Calculated properties

formula & symmetry & system & method & atomic volume [Å^3/atom] & experimental value \\
\hline
Mg$_{4}$HfN$_{4}$ & Cmcm & - & DFT (r2SCAN) & 13 & - \\
AcAlO$_{3}$ & Pm-3m & - & rev-vdW-DF2 & 12 & - \\
Mg$_{15}$NbSi$_{16}$O$_{48}$ & Cm & - & DFT (r2SCAN) & 9 & - \\
ZnMnSi2O6 & C2/c & - & r2SCANh & 11 & - \\
Pb$_{4}$P$_{3}$ & R-3m & - & r2SCAN+rVV10 & 26 & - \\
Lu$_{31}$SbO$_{32}$(O$_{2}$)$_{16}$ & Cm & - & DFT (r2SCAN) & 12 & - \\
VFe & Fd-3m & nonmagnetic calculation & DFT (r2SCAN) & 11 & VFe (Pm-3m): volume = 12.32 Å³/atom (diffraction) \\
Ba7MgGe8O24 & P1 & - & hybrid DFT (HSE06) & 17 & - \\
BaAl$_{2}$Te$_{4}$ & P4/nbm & - & HSE06+D3 & 33 & volume = 34.77 Å³/atom (diffraction) \\
Zn3Mo2O9 & P21/m & - & DFT (r2SCAN) & 15 & volume = 14.68 Å³/atom (diffraction) \\
GaAlS3 & Pnma & - & hybrid DFT (HSE06) & 21 & - \\
Sc$_{5}$Ge$_{3}$N & P6$_{3}$/mcm & - & DFT (r2SCAN) & 18 & - \\
AgIn$_{2}$AsTe$_{2}$ & I-4m2 & - & r2SCAN+rVV10 & 32 & - \\
NiAuBi3 & P21/m & - & DFT (PBEsol) & 24 & - \\
Cu$_{3}$Ag$_{4}$ & R-3m & - & DFT (r2SCAN) & 15 & - \\
YCu$_{2}$Sb$_{2}$ & P4/nmm & - & DFT (r2SCAN) & 21 & - \\
Cd$_{4}$BeTe$_{5}$ & I-4 & - & r2SCANh & 32 & - \\
KGa3 & I-4m2 & - & r2SCAN+rVV10 & 23 & volume = 24.30 Å³/atom (diffraction) \\
TlCuZrTe$_{3}$ & Cmcm & - & DFT (r2SCAN) & 29 & - \\
Hf$_{3}$CuO & Cmcm & - & r2SCAN+rVV10 & 16 & - \\
Zr3Si & P42/n & - & DFT (PBEsol) & 20 & - \\
Y16Zn7SnS32 & P-43m & - & r2SCANh & 24 & - \\
In15ReSe16S8 & No. 1 & - & r2SCAN+rVV10 & 33 & - \\
Ho$_{2}$GaSi & P2$_{1}$/m & - & DFT (PBEsol) & 22 & - \\
MgNiSnO$_{4}$ & P4$_{1}$22 & - & DFT (r2SCAN) & 11 & - \\
(AsSF$_{3}$)(NSF$_{3}$)$_{15}$ & Cm & - & HSE06+D3 & 16 & - \\
Mn$_{3}$ZnC & Pm-3m & - & DFT (r2SCAN) & 13 & - \\
K$_{2}$PdC$_{2}$ & P-3m1 & - & hybrid DFT (HSE06) & 24 & - \\
Nd$_{3}$Te$_{2}$ & Pnma & - & DFT (r2SCAN) & 32 & - \\
DyGaAl & P-6m2 & - & DFT (r2SCAN) & 20 & - \\
Ag3HfTe4 & P-43m & - & DFT (r2SCAN) & 33 & - \\
Sb$_{4}$As$_{3}$Se & Pm & - & r2SCAN+rVV10 & 26 & - \\